Computed values

Lu2PdAl6 (P-3m1) by r²SCAN -> V/N 18.2 Å³ per atom
ZrAgInSn (Pmmm) by GGA-PBEsol (remark: without LO-TO splitting) -> highest phonon wavenumber at q = 0 (without LO–TO splitting) 201 cm⁻¹
rocksalt LaSb by DFT-LDA -> D(E) averaged from about 0.4 eV below to about 0.4 eV above EF 0.200 states/eV per atom
cubic BaFeO3 (Pm-3m), at a pressure of 6 GPa by r2SCAN+SOC -> magnetic moment 0.79 μB/atom [measured: BaFeO3 (cubic perovskite, Pm-3m) at ambient pressure: saturation moment per atom 0.7 μB (powder, in a saturating field, magnetisation)]